r²SCAN gives In2Cd2PtIrLi2 in P-4m2, #115 a volume of 17.0 Å3/atom.
r²SCAN+rVV10 predicts that AcSrLiS3 in P2_1/m, #11 has a volume of 26.2 Å3/atom.
r²SCAN+U gives Co2CuSrF8 in Cmmm, #65 a volume of 13.4 Å3/atom.
r²SCAN gives Ga7Ca in C2/m, #12 a volume of 19.9 Å3/atom.
r²SCAN+rVV10 gives C14H18Br2N2 in P1 a volume of 10.1 Å3/atom. Experiment gives it a volume of 10.66 Å³/atom (298 K, diffraction).
r²SCAN gives Pt4Y3Ge2 in C2/m, #12 a volume of 19.8 Å3/atom.
r²SCAN gives Sn2Rh2Mg7 in Immm, #71 a volume of 19.5 Å3/atom.
r²SCAN+rVV10 predicts that C16H28Cu4I4N4O2S2 in P-1, #2 has a volume of 11.9 Å3/atom.
r²SCAN+rVV10 predicts that Np2HgCl6 in C2/m, #12 has a volume of 32.5 Å3/atom.
r²SCAN predicts that Pd6FeHf in P4/mmm, #123 has a volume of 15.1 Å3/atom.
r²SCAN predicts that AlNaOSe in Pmc2_1, #26 has a volume of 19.5 Å3/atom.
r²SCAN+U predicts that MnLiGe2O6 in C2/c, #15 has a volume of 11.3 Å3/atom.